crystal; space group; theory; remark; formation energy per atom [eV atom⁻¹]; expt.
Co5Pd; R32; SevenNet-0 (machine-learned potential); -; 0.04; -
MgGeO3; P4mm; DFT-LDA; -; -2.18; MgGeO3 (phase not stated): formation enthalpy -1208.3 kJ/mol, or -2.5046 eV/atom (298 K)
Nd2OsFe6Ge4; R-3m; GGA-PBE; -; 0.04; -
SmCo9Si2; I41/amd; GGA-PBE; -; -0.30; -
Fe3Ni3O8; Imm2; GGA-PBEsol; doubtful; -1.11; -
ScTiN2; P4/mmm; GGA-PBEsol; doubtful: it includes the strain energy of another functional's geometry; -2.07; -
Li4Co3WO8; R-3m; PBE+U; -; -1.92; -
GaB5N3P3; Amm2; PBE+D3(BJ); -; -0.04; -
YNi4B; P6/mmm; optB88-vdW; doubtful: it includes the strain energy of another functional's geometry; -0.50; -
InPO4; Pnma; GGA-PBEsol; -; -2.11; -
ordered AlTe0.5Se0.25S0.25; P3m1; vdW-DF-C09; -; -0.56; -
Cs2CoAsI; Ima2; PET-OMat-S (machine-learned potential); -; -0.44; -
MgSiP2; Pna2_1; PBE+D3; doubtful: it includes the strain energy of another functional's geometry; -0.49; -
La2Ni5Si4; Fmmm; GGA-PBE; -; -0.67; -
In2Te2S; R3m; rev-vdW-DF2; -; -0.42; -
HfSi4C5; R3m; PET-OMat-S (machine-learned potential); -; -0.13; -
LaBiFe2O6; R3; GGA-PBEsol; -; -1.90; -
CaTeO4; P6_222; PW91; doubtful: it includes the strain energy of another functional's geometry; -1.71; -
Gd2SeCl4; C2/c; PBE+U; -; -2.58; -
V3Pb; P6_3/mmc; GGA-PBEsol; -; 0.20; -
Cu2MnSnTe4; I-42m; MACE-MPA-0 (machine-learned potential); -; -0.18; -
BaLuMn4O7; Cc; PBE+U; -; -2.53; -
Y3Cr6Co7C2; P6/mmm; GGA-PBE; -; 0.04; -
SrBiS2F; P4/nmm; r2SCAN+D4; doubtful: it includes the strain energy of another functional's geometry; -2.05; -
δ-Ni2Al3; P-3m1; DFT-LDA; -; -0.65; formation enthalpy -67.5 kcal/mol (298 K)
ordered Ta0.5Nb0.5N; P-6; GGA-PBE; -; -1.17; -
3R-MoSSe; R3m; GGA-PBE; doubtful: it includes the strain energy of another functional's geometry; -0.76; -
InVN2Cl2; Cm; PET-MAD-S 1.6+D3(BJ) (machine-learned potential); -; -0.78; -
CsCl-type ZrPd; -; MACE-MPA-0 (machine-learned potential); -; -0.59; ZrPd (Cm): formation enthalpy -122.6 kJ/mol (high-temperature mixing calorimetry at 1400 K)
AgCuPdSn; Pm; r²SCAN; -; -0.14; -
HfSiO4; C2; revPBE; doubtful: it includes the strain energy of another functional's geometry; -2.99; HfSiO4 (hafnon (zircon structure), I41/amd): formation enthalpy -2050.6 kJ/mol (298 K, drop solution calorimetry)
ordered Ge0.875Sn0.125; P3m1; revTPSS; doubtful: it includes the strain energy of another functional's geometry; 0.04; -